Calculated properties

r2SCAN meta-GGA gives the (001) surface of V2B3 (space group Cmcm) (8.9 Å film) a near-Fermi-level density of states (DOS, window half-width ≈ 0.2 eV) of 0.415 states/eV per atom.

DFT (PBEsol) predicts that P at the Sn position (site 2 of 6) in Sn₆C₅Ge (space group P3m1, trigonal) (substitution level 1/18) (remark: doubtful: the cell isn't fully relaxed) has a substitution energy of -1.21 eV.

SevenNet-l3i5+D3(BJ) (machine-learned potential) gives a neutral Mo vacancy (site 2 of 4) in Mo4SSe7 (space group P3m1) (36-atom cell, from the pure elements) a formation enthalpy of 3.58 eV.

DFT-LDA predicts that titanium dioxide(B) (space group C2/m, monoclinic) has an atomic volume of 11.6 Å³/atom. Experiment gives TiO2 (P42/mnm) a volume of 10.41 Å³/atom (diffraction).

DFT-LDA gives Tl₂VCS (space group P6̄m2, hexagonal) (remark: doubtful) a near-Fermi-level density of states (DOS, window half-width ≈ 0.2 eV) of 0.682 states/eV per atom, a highest spin moment of any atom of 0.000 Bohr magnetons and a spin polarization around the Fermi energy of 47.27 %.

DFT (PBEsol) predicts that the (11-20) surface of Li4MgHg2Ge (space group R3m) (11.4 Å film) has a work function φ of 3.69 eV.

DFT-LDA gives the (110) surface of zinc-blende GaN (space group F-43m) (8.0 Å film) a conduction band minimum below the vacuum level of 4.54 eV. As measured, GaN (P63mc) has an electron affinity of 4.11 eV (n-type).

DFT (PBE) predicts that a neutral Zn vacancy (site 2 of 2) in ordered ZnSn₀.₅Ge₀.₅N₂ (space group Pc, monoclinic) (32-atom supercell) has a net spin magnetic moment per cell of 2 Bohr magnetons and a highest spin moment of any atom of 0.292 Bohr magnetons.